orthorhombic chromous orthosilicate (Fddd)
functional: BLYP
spin moment of Cr: 2.60 μB

δ-diyttrium trisulfide, single point on the r2SCAN geometry
functional: HSE06
computed band gap: 2.38 eV
measured: band gap 2.58 eV (monoclinic)

A15 Mo3Si (Pm-3n)
functional: rVV10
bulk modulus: 242 GPa

monoclinic WCeO<sub>4</sub>Cl (Pc)
functional: revPBE
volume: 16.9 Å³/atom
measured: volume 15.78 Å³/atom (298 K, diffraction)

tetragonal tetraberyllium boride (P4/nmm)
functional: PET-OMAD, Reuss's bound at 300 K, on a structure that the potential relaxed and DFT didn't
bulk modulus: 122 GPa
measured: bulk modulus 132 GPa (ceramic, contains BeO and BeB2 impurities and some porosity)

orthorhombic cadmium orthosilicate (Fddd)
functional: vdW-DF2
lattice constant a: 6.185 Å
lattice constant b: 10.149 Å
lattice constant c: 12.136 Å
measured: a = 6.011 Å (single crystal, single-crystal X-ray diffraction, on the paper's own axes)

antifluorite dipotassium monoxide (Fm-3m)
functional: PBEsol
lattice constant a: 6.332 Å
measured: a = 6.449 Å (antifluorite)

rock salt lithium chloride (Fm-3m)
functional: r²SCAN
static dielectric constant: 12.0
measured: static permittivity 11.05 (298 K, at 2 MHz)

trigonal barium magnesium tantalum oxide (P-3m1)
functional: HSE06+D3
computed band gap: 4.95 eV

spinel ZnCr2S4 (Fd-3m)
functional: rev-vdW-DF2
remark: without LO-TO splitting
highest zone-center phonon: 379 cm-1

orthorhombic titanium(III) oxide chloride (Pmmn)
functional: revPBE+D3
magnetic moment: 0.00 μB/atom

orthorhombic strontium tetraborate (Pmn2<sub>1</sub>)
functional: r2SCANh
volume: 8.3 Å³/atom
measured: volume 8.37 Å³/atom (diffraction)

CsCl-type IrZr
functional: HSE06+D3
lattice constant a: 3.241 Å
measured: a = 3.318 Å (B2)

tetragonal pentavanadium trisilicide
functional: MS2
formation energy: -0.53 eV/atom
measured: formation enthalpy -395 kJ/mol

C54 TiSi2 (Fddd)
functional: AM05
elastic constant C33: 436 GPa
elastic constant C44: 73.9 GPa
elastic constant C66: 128 GPa

monoclinic Nb<sub>2</sub>K<sub>3</sub>AsSe<sub>11</sub> (Cc)
functional: LAK
formation energy: -0.84 eV/atom